Simulation summary

1. Ba3Bi4CaF4S8, nanosheet: DFT (r2SCAN) (remark: doubtful) electron affinity 4.27 eV
2. O2PbZn (P4mm, No. 99), nanosheet, 2L: DFT-LDA (remark: doubtful) electron affinity 3.33 eV
3. Rb4HCl3 (P4/mmm), (110) surface, 6.5 Å film: PBE0@PBE electron affinity 0.51 eV
4. GeHg2O4 (Fddd, No. 70), nanosheet, 1L nanosheet: optB88-vdW electron affinity 4.12 eV
5. BiO4Sb(010) (Cmmm, No. 65), film thickness 11.2 Å: DFT (PBE) electron affinity 5.16 eV
6. PAsO4, F substituting for O (site 1 of 3) in a sheet, 1 in 16: DFT (PBE) (remark: doubtful) electron affinity 4.37 eV
7. AlO4P(001) (P2_1, No. 4), film thickness 4.5 Å: WC electron affinity 2.74 eV
8. ordered SnS1.5Se0.5 (Cm, No. 8), nanosheet, 2L: r²SCAN+rVV10 (remark: doubtful) electron affinity 5.42 eV
9. orthorhombic GeS, nanosheet, 2L: DFT (r2SCAN) electron affinity 3.44 eV [experiment: GeS (Pnma): electron affinity = 4.11 eV (photoemission ionisation energy minus band gap)]
10. tetragonal MgO6Sr2W(100), film thickness 8.2 Å: DFT (PBEsol) electron affinity 3.62 eV
11. PbSnSSe (R3m), (11-20) surface, 6.4 Å film: HSE06@PBE electron affinity 3.83 eV
12. AlSb (F-43m), (110) surface, 6.5 Å film: LAK electron affinity 4.51 eV [experiment: electron affinity = 3.65 eV (single crystal, (110) face, photoelectric threshold minus gap)]
13. cubic GaP(110), film thickness 11.5 Å: PBE+D4 electron affinity 4.16 eV [experiment: electron affinity = 3.74 eV ((110) face, photoemission ionisation energy less the band gap)]
14. GeSi2 (P3m1), (11-20) surface, 3.9 Å film, hydrogen-capped: HSE03 electron affinity 2.71 eV
15. LaO3Y(11-20) (P3m1, No. 156), film thickness 5.7 Å: PW91 electron affinity 0.60 eV
16. theta-Al2O3(001), film thickness 11.0 Å: HSE06@PBE electron affinity 3.40 eV [experiment: Al2O3 (phase not stated): electron affinity = 1.92 eV]
17. O3SSr(010) (P2_1/m, No. 11), film thickness 13.1 Å: vdW-DF2 electron affinity 2.48 eV
18. ordered Mg0.5Zn0.5Te(11-20) (P3m1, No. 156), film thickness 6.6 Å: PBE+D3 electron affinity 2.91 eV
19. LiGaS2 (P-3m1), (10-10) surface, 15.3 Å film: HSE06@PBE electron affinity 4.59 eV
20. Ba2O4Sn(001) (I4/mmm, No. 139), film thickness 13.4 Å: DFT (PBEsol) electron affinity 1.43 eV
21. Ge3SSeTe(11-20) (P3m1, No. 156), film thickness 7.9 Å: WC electron affinity 3.96 eV
22. hexagonal SZn(11-20), film thickness 5.7 Å: DFT-LDA electron affinity 3.76 eV [experiment: SZn (cubic, F-43m): electron affinity = 3.9 eV (298 K)]
23. S3Sb2 (R-3m, No. 166), nanosheet, 2L: DFT-LDA electron affinity 5.46 eV
24. Mg2CdZn2Te5 (Imm2), (010) surface, 4.4 Å film: DFT (PBEsol) electron affinity 3.43 eV